First-principles data

DFT-PBE gives orthorhombic Sc4Zr2Ni2In (Immm, No. 71) a maximum spin magnetic moment on a single atom of 0.000 μ_B.
optB88-vdW gives CoRu2 (Fm-3m) (on the lattice of CoCu2) a net spin moment of 0.42 μB/atom.
SevenNet-l3i5 (machine-learned potential) gives A15 Cr3Pt (Pm-3n, No. 223) (P42/mmc symmetry prior to optimization) a formation energy of -0.10 eV per atom.
PBE+D3(BJ) predicts that hexagonal WMoSe2Te2 (P-6m2, No. 187) (biaxially strained by +2.4% in the (0001) plane) has a lattice constant a of 3.456 Å, a unit-cell parameter c of 13.12 Å, a mass density of 8.476 g cm⁻³, a mean nearest-neighbour (NN) spacing of 2.638 Å, a minimum first-shell coordination distance d_min of Se of 2.572 Å and a largest Se–ligand distance in the first coordination shell of 2.572 Å.
PBE+D3(BJ) gives orthorhombic WMo3S8 (Imm2, No. 44) (biaxially strained by -0.75% in the (010) plane) a mean atomic volume of 17.1 Å³ per atom.
r2SCAN+rVV10+SOC gives rhombohedral AgYF2I2 (R3m, No. 160) (remark: doubtful: it includes the strain energy of another functional's geometry) a formation energy of -2.27 eV per atom.
DFT-PBE gives TaMnZnAl9 (P-6m2) a DOS near EF (about ±0.4 eV) of 0.473 states/eV per atom, a near-EF spin polarization of -15.64 % and a maximum spin magnetic moment on a single atom of 1.857 μ_B.
DFT-PBE predicts that a sheet of NbSnSSe3 (on the lattice of VSnSSe3) has a mean nearest-neighbour (NN) spacing of 2.552 Å, an out-of-plane distance between the outermost atoms of 3.289 Å and an avg. NN distance at the Nb site (6 neighbors) of 2.591 Å.
PET-OMat-S (machine-learned potential) predicts that tetragonal Li2TiGeO5 (P4/nmm, No. 129) (at p = 15 GPa) has a mean atomic volume of 9.8 Å³ per atom.
DFT-PBE gives tetragonal niobium(IV) oxide (I41/amd, No. 141) (biaxially strained by -0.5% in the (001) plane) a mean atomic volume of 11.9 Å³ per atom. In the lab, unstrained NbO2 (I41/a) shows a volume of 11.72 Å³/atom (diffraction).
DFT-PBE gives L12 Pd3Sn (lattice parameters set to Pd3Ga values) (remark: doubtful) a DOS near EF (about ±0.2 eV) of 0.212 states/eV per atom.
SevenNet-0 (machine-learned potential) predicts that tetragonal ZrVIrSi2 (I-4m2, No. 119) (remark: without LO-TO splitting) has a highest optical phonon frequency at Γ of 497 cm-1.
PET-OMat-S (machine-learned potential) gives rhombohedral AgCu5Al2 (R-3m, No. 166) a formation energy of -0.12 eV per atom.
PET-OMAD-S (machine-learned potential) gives orthorhombic PdAuGe2 (Pmn21, No. 31) a min. optical phonon freq. at Γ (imag. as negative) of 52.15 cm-1.
RPBE predicts that orthorhombic La2AlTaO7 (Cmmm, No. 65) (remark: doubtful: it includes the strain energy of another functional's geometry) has a formation energy of -2.63 eV per atom.
DFT-PBEsol predicts that Fe2Co (Fmmm) (-0.75% biaxial strain in the (010) plane) has a mean atomic volume of 10.8 Å³ per atom.